Mo2Cr3C2 [C2/m]; SevenNet-l3i5 (machine-learned potential) (remark: without LO-TO splitting); maximum zone-center phonon frequency (no LO-TO splitting) 660 cm-1
rock-salt GeSe [Fm-3m]; DFT (LDA); volume per atom 20.9 A^3/atom [experiment: GeSe (Pnma): volume 22.91 Å³/atom (diffraction)]
orthorhombic ordered Hg0.25Zn0.75Se0.5Te0.5 [Pmm2]; TASK; hole effective mass (harmonic mean over directions) 0.284 m₀
cubic CmPt2 [Fd-3m]; rVV10; density of states N(E) averaged over approximately EF ± 0.2 eV 0.482 states/eV per atom; spin polarisation of the electronic states near the Fermi level -0.92 %; largest local spin magnetic moment μ_spin 6.712 μB
monoclinic AlGaBAs3 [Cm]; hybrid DFT (HSE06); theoretical band-gap energy 1.37 eV
trigonal Zr2N2Te [P-3m1]; hybrid DFT (HSE06) (remark: doubtful: it includes the strain energy of another functional's geometry); E − E(P63/mmc) 7.98 meV atom⁻¹
rhombohedral ordered Mg0.8Zn0.2S0.8Se0.2 [R3m]; DFT (r2SCAN); average electron effective mass 0.22 m₀
tetragonal PtRu [P4/mmm], +2.25% shear strain between [001] and [100]; DFT (PBEsol); lowest zone-center optical phonon frequency (negative if imaginary) 159.4 cm-1
hexagonal PdZr6Se2 [P-62m]; PET-OMat-S (machine-learned potential); second-order elastic constant C44 58.68 GPa; Poisson's ratio (Hill) 0.302; vL (polycrystal) 4.934 km s⁻¹; shear sound speed (polycrystalline) 2.627 km s⁻¹; Debye temperature from elastic wave velocities 320.5 K
orthorhombic Ru2BC3 [Fmm2]; hybrid DFT (HSE06); volume per atom 8.7 A^3/atom
tetragonal Nb2LaSi2C [P4/mmm]; MACE-MPA-0 (machine-learned potential); second-order elastic constant C44 69.15 GPa; Poisson's ratio (Hill) 0.287; vL (polycrystal) 6.377 km s⁻¹; shear sound speed (polycrystalline) 3.486 km s⁻¹; Debye temperature from elastic wave velocities 444.3 K
tetragonal SnRb2Br2I2 [I4/mmm]; DFT (PBEsol); second-order elastic constant C13 5.79 GPa; second-order elastic constant C33 26.21 GPa; second-order elastic constant C44 2.52 GPa; Poisson's ratio (Hill) 0.329; vL (polycrystal) 2.400 km s⁻¹; shear sound speed (polycrystalline) 1.211 km s⁻¹